Simulation summary

Si2S in Cmcm, no. 63 (at 2 GPa) was studied in LDA, where its cell volume per atom equals 19.4 Å³/atom. Within vdW-DF3-opt1, PbRbSbBr4Cl2 in C2, no. 5 is found to have an energy of mixing ΔE_mix (reference states: RbPbSbCl6 and RbPbSbBr6, both in space group P312) of -0.654 meV per atom. Ga2ZnSiN4 in Pmm2, no. 25 was studied in HSE12, where its calculated bandgap energy equals 2.84 eV. Within PET-OMAD-S (machine-learned potential), Ag2Zr in I4/mmm, no. 139 (on the lattice of YAg2) is found to have a wavenumber of the lowest-lying optical phonon at the Brillouin zone centre (negative if imaginary) of 105.8 cm⁻¹. Within GGA-PBEsol, ZrHf2Sc9 in Immm, no. 71 (-0.75% uniaxial strain along [010]) is found to have a cell volume per atom of 22.6 Å³/atom. Ba2AgP in R-3m was studied in PET-OMat-S+D3(BJ) (machine-learned potential), where its wavenumber of the lowest-lying optical phonon at the Brillouin zone centre (negative if imaginary) equals 56.39 cm⁻¹, its average κ_L at 300 K equals 0.983 W/mK, its phonon thermal conductivity κ_ph in the plane normal to c at 300 K equals 1.053 W/mK, its c-axis lattice thermal conductivity at 300 K equals 0.843 W/mK and its average κ_L at 300 K (isotopically pure) equals 0.985 W/mK. Within HSE, antiperovskite PbSr3O in Pm-3m, no. 221 (+2% biaxial strain in the (110) plane) is found to have a calculated E_g (direct) of 0.171 eV, a strain energy of 7.272 meV per atom and a mean in-plane stress (negative in compression) of 2.043 GPa. Within MVS, CrLi2OF5 in Cm, no. 8 is found to have a magnetization M of 0.11 Bohr magnetons per atom. Within r2SCAN+D4, Li3H3P2 in Pm (remark: doubtful) is found to have a cell volume per atom of 14.2 Å³/atom. InTi2C MAX phase was studied in HSE, where its calculated bandgap energy equals 0.00 eV. As measured, it has a band gap of 0 eV (a metal, no gap). Within r²SCAN, Ti2SiC in P4/mmm, no. 123 (remark: doubtful) is found to have a wavenumber of the lowest-lying optical phonon at the Brillouin zone centre (negative if imaginary) of -73.13 cm⁻¹. ordered CuIn0.5Ga0.5TeSe in Fmm2, no. 42 was studied in LDA, where its cell volume per atom equals 25.3 Å³/atom. Within r²SCAN, SrCaBr4 in Cmmm is found to have a mean high-frequency relative permittivity of 2.850 and a long-wavelength index of refraction (isotropic average) of 1.688. TaHf3Se6Te2 in P2/m, no. 10 was studied in rVV10, where its heat of formation equals -1.00 eV atom⁻¹. Within r2SCAN+D4, ZnLa2BaS5 in I4/mcm, no. 140 is found to have a heat of formation of -2.27 eV atom⁻¹. CuMo3 in P2/m, no. 10 (on the lattice of Mo3Ag) was studied in r2SCAN+SOC, where its D(E) averaged from about 0.2 eV below to about 0.2 eV above E_F equals 0.745 states/eV per atom and its average Fermi velocity equals 3.718 10⁵ m/s. Within HSE, ZrNbCSn in P-3m1, no. 164 is found to have a calculated bandgap energy of 0.00 eV. IBr in P2_1/c, no. 14 was studied in LDA, where its calculated E_g (direct) equals 1.313 eV. rocksalt SnTe in Fm-3m, no. 225 (-1% biaxial strain in the (111) plane) was studied in LDA, where its strain energy equals 1.485 meV per atom and its mean in-plane stress (negative in compression) equals -0.786 GPa. Within PET-MAD-S 1.6 (machine-learned potential), AuCsF6 in R-3m, no. 166 (+1% biaxial strain in the (0001) plane) (remark: without LO-TO splitting) is found to have a highest optical phonon frequency at Γ of 614 cm⁻¹. As measured, unstrained AuCsF6 (R-3) has a highest zone-centre phonon of 640 cm⁻¹ (powder, infrared absorption). Within r²SCAN, zincblende BeTe (-0.75% uniaxial strain along [001]) is found to have a cell volume per atom of 22.6 Å³/atom. Within LDA (VWN), AgPtTi in P4/nmm, no. 129 is found to have a calculated bandgap energy of 0.00 eV. HfS in P6_3/mmc, no. 194 was studied in vdW-DF-cx, where its D(E) averaged from about 0.2 eV below to about 0.2 eV above E_F equals 0.289 states/eV per atom and its average Fermi velocity equals 5.109 10⁵ m/s. full-Heusler GaCo2V was studied in r²SCAN, where its D(E) averaged from about 0.4 eV below to about 0.4 eV above E_F equals 0.364 states/eV per atom, its electron spin polarization in an energy window around E_F equals 75.48 % and its largest local magnetic moment (spin contribution) equals 1.111 μB.